{"formula": "CHf3N4Ti2", "sg": "P-6m2", "xc": "PET-OMat-S (machine-learned potential)", "atomic volume [A^3/atom]": 11}
{"formula": "Nb2Sn", "sg": "Cmmm", "xc": "HSE06", "atomic volume [A^3/atom]": 19}
{"formula": "InSb3Se4Te2", "sg": "R3m", "xc": "rVV10", "atomic volume [A^3/atom]": 30}
{"formula": "Ba2LuPO6", "sg": "Fm-3m", "xc": "r2SCAN-L", "atomic volume [A^3/atom]": 13}
{"formula": "K3O4V", "sg": "I-42m", "xc": "r²SCAN", "atomic volume [A^3/atom]": 20, "measured": "volume = 17.82 Å³/atom (diffraction)"}
{"formula": "AsB", "sg": "R-3m", "xc": "OFR2", "atomic volume [A^3/atom]": 14, "measured": "AsB (F-43m): volume = 13.63 Å³/atom (diffraction)"}
{"formula": "Cd2SeTe", "sg": "R-3m", "xc": "LDA", "atomic volume [A^3/atom]": 24}
{"formula": "Pt2Se6Ti", "sg": "P-3m1", "case": "P = 2 GPa", "xc": "HSE06+D3(BJ)", "atomic volume [A^3/atom]": 19}